First-principles data

According to DFT (PBEsol), STO (space group P4mm) has an electron effective mass of 0.55 m_0. Measurements on SrTiO3 (Pm-3m) find an electron mass of 1.8 mₑ (roughly, a density-of-states mass, at light doping, below 9 K, from the electronic specific heat, on Nb-doped single crystals).
At the DFT (PBEsol) level, HgZnSiSe2S2 (space group P-4) (2/2 superlattice) shows an electron effective mass of 0.17 m_0.
According to DFT (PBE), NaLiSe2 (space group P63/mmc) has an electron effective mass of 0.31 m_0.
At the DFT (PBEsol) level, Ca2TeSe (space group P4/mmm) (1 + 1 superlattice) (remark: doubtful) shows an electron effective mass of 0.34 m_0.
According to DFT (PBE), 2H-tungsten diselenide (space group P63/mmc) has an electron effective mass of 0.45 m_0.
According to PBEsol+D3(BJ), Sn2SiGeC4 (space group P3m1) (3/3 superlattice) has an electron effective mass of 0.38 m_0.
According to DFT (PBE), cubic barium stannate (space group Pm-3m) has an electron effective mass of 0.13 m_0. In experiments on BaSnO3 (cubic perovskite, Pm-3m), the electron mass is 0.36 m_e (film, 7.6e+20 carriers per cm³, heavily n-type doped, nonparabolic band).
At the DFT-LDA level, CdHgZn2Te4 (space group P3m1) (1/1 superlattice) shows an electron effective mass of 0.04 m_0.